Calculated properties

monoclinic N$_2$ScY$_2$ (Cm)
functional: DFT-LDA
density of states within about 0.4 eV of the Fermi level: 0.464 states/eV per atom

δ-NOTa, -0.75% (001) biaxial strain
functional: B3LYP
calculated smallest direct gap: 3.028 eV
expt.: unstrained NOTa (C2/m): smallest direct gap 2.59 eV (powder, optical)